Computed values

cubic AlAsO<sub>4</sub> [Fd-3m]
functional: HSE06
average volume per atom: 10 A^3/atom
expt.: AlAsO4 (P3121): volume 13.61 Å³/atom (173 K, diffraction)

orthorhombic Na<sub>2</sub>MgZnB<sub>2</sub>N<sub>4</sub> [C222]
functional: PBEsol
hole effective mass (harmonic mean over directions): 1.252 m_0
maximum phonon frequency at Γ (simulation cell): 1702 1/cm

rhombohedral Hf<sub>2</sub>Mn<sub>3</sub>Fe [R-3m], uniaxial [0001] strain of -1%
functional: vdW-DF-cx
DOS near E<sub>F</sub> (about ±0.2 eV): 0.978 states/eV per atom
DOS spin polarization near E<sub>F</sub>: 8.59 %
largest on-site spin moment: 1.389 Bohr magnetons

orthorhombic TiMo<sub>2</sub>VSi<sub>4</sub> [Pmm2]
functional: PBEsol
bulk resistivity at room temperature: 24 μΩ-cm

orthorhombic Ta<sub>2</sub>TiVSi<sub>4</sub> [Pmm2]
functional: r2SCAN
formation energy: -0.3 eV per atom

orthorhombic Sc<sub>4</sub>Se<sub>3</sub>O<sub>4</sub> [Amm2]
functional: r2SCAN
hole effective mass (harmonic mean over directions): 0.084 m_0

hexagonal SrHOI [P6<sub>3</sub>mc]
functional: PBEsol
theoretical electronic band gap: 3.5 eV

monoclinic V<sub>3</sub>Si<sub>5</sub>Ge [C2]
functional: r2SCAN+rVV10
DOS near E<sub>F</sub> (about ±0.4 eV): 0.445 states/eV per atom